Computed values

r²SCAN predicts that Pt3Ti3Ge2Si in I-4m2 (remark: doubtful) has a static dielectric constant ε_0 of 22.2. HSE06 gives BiFrBr6 in R-3 a length of lattice vector a of 10.84 Å, a c lattice constant of 9.593 Å, a mass density of 4.651 g cm⁻³, an avg. NN distance r_NN of 2.818 Å, a minimum first-shell distance around Bi of 2.665 Å and a first-shell Bi bond distance (max.) of 2.665 Å. PBEsol0 predicts that rock-salt CaO in Fm-3m has a cell volume per atom of 13.5 A^3/atom. Experimentally, CaO (Fm-3m) has a volume of 13.91 Å³/atom (diffraction). GGA-PBEsol predicts that InAgSe2 in C2/m has a length of lattice vector a of 6.826 Å, a unit-cell parameter b of 3.940 Å, a c lattice constant of 6.837 Å, a mass density of 7.291 g cm⁻³, an avg. NN distance r_NN of 2.787 Å and an average distance d_avg from Se to the 6 nearest atoms of 2.788 Å. When InAgSe2 (chalcopyrite, I-42d) is measured, the density is 5.81 g/cm³ (X-ray). rVV10 predicts that MnPd2O6 in P-31m has a K_0 of 76 GPa. r²SCAN+D3(BJ) gives Li2AlGaI8 in C2 (remark: doubtful) a hole effective mass (harmonic mean over directions) of 1.434 mₑ. mBJ gives In2S2Se in Imm2 a m_e* of 0.27 mₑ. r²SCAN gives SnGa2CdAs4 in I-42m a softest optical mode frequency at q = 0 (negative if unstable) of 59.94 cm-1. optPBE-vdW gives PtSnZrS6 in P3m1 a hole effective mass (harmonic mean over directions) of 1.482 mₑ, an arithmetic mean of the Voigt and Reuss shear moduli of 22.50 GPa, a Hill Young's modulus E_H of 55.56 GPa, a stiffness matrix element C11 of 138.2 GPa and a stiffness matrix element C12 of 33.81 GPa. r²SCAN predicts that Zn2Ag4CaSr5 in C2/m has a mass density of 5.011 g cm⁻³, an avg. NN distance r_NN of 3.275 Å, a length of lattice vector a of 10.88 Å, a unit-cell parameter b of 7.683 Å, a c lattice constant of 8.695 Å and a conventional unit-cell parameter β of 108.4 degrees. MACE-MPA-0 (machine-learned potential) predicts that TiRuRh2 in P4/mmm has a cell volume per atom of 14.4 A^3/atom. r²SCAN gives MgZr2Al in P4/mmm a mass density of 4.746 g cm⁻³, an avg. NN distance r_NN of 3.053 Å, a length of lattice vector a of 4.390 Å, a c lattice constant of 4.244 Å and an average distance from the Mg site to its 12 nearest neighbors of 3.070 Å. OFR2 gives CdIr2Sr2Si in P4mm a cell volume per atom of 23.9 A^3/atom. N12-SX gives HfPbO3 in R3m (biaxial ε_∥ = -1.5%, (0001) plane) a calculated band gap of 4.32 eV. Experimentally, unstrained HfPbO3 (perovskite, Pbam) has a band gap of 3.4 eV (optical measurement). PET-OMAD-S (machine-learned potential) predicts that AlSc2Mg in Fm-3m has a cell volume per atom of 20.3 A^3/atom. MACE-MPA-0+D3(BJ) (machine-learned potential) gives Cd2GeSiN4 in I-4 a stiffness matrix element C44 of 99.00 GPa, a Poisson's ratio ν_H in the Hill approximation of 0.322, a polycrystalline longitudinal elastic wave velocity v_l of 6.210 km/s, a shear sound speed (polycrystalline) of 3.180 km/s and a Θ_D (elastic) of 457.1 K.